| Compound | Symmetry | System | Method | Calculated VBM–CBM gap [eV] | experimental value |
|---|---|---|---|---|---|
| LaTaO4 | P2/c | - | HSE06 | 5.55 | - |
| Cu2CrGaO4 | C2/m | - | HSE06 | 2.93 | CuGa0.5Cr0.5O2 (alloy, rhombohedral delafossite, R-3m): optical gap = 3.13 eV (film, 300 K, UV-Vis transmittance) |
| NaFeO6Br | P312 | fixed NaFeO6I cell | PBEsol+DMFT | 0.28 | - |
| KLa2NbO6 | C2/m | - | PBE0 | 6.05 | - |